BaSrMgAs2 (Cm) by DFT (PBEsol) -> average volume per atom 29.9 Å³/atom
hcp gold, +1% [11-20] uniaxial strain by HSE12s -> computed band gap Eg 0.00 eV [experimental value: unstrained Au (Fm-3m): band gap 0 eV (a metal, no gap)]
W3MoS3Se5 (P3m1, no. 156) by GFN1-xTB (tight binding) (remark: doubtful: it relaxed to a cell whose proportions differ from the given one's by over 8%) -> average volume per atom 18.2 Å³/atom
Ga3AlBP5 (R3m, no. 160), -0.75% [11-20] uniaxial strain by hybrid DFT (HSE06) -> average volume per atom 18.6 Å³/atom